In experiments on TiHg (P4/mmm), the volume is 18.29 Å³/atom (diffraction). At the r2SCAN meta-GGA level, TiHg in P4/nmm, tetragonal shows a mean atomic volume of 19.1 Å³/atom. At the r²SCAN+rVV10 level, Ac2SbTe in P4/mmm shows an incompressibility of 56 GPa.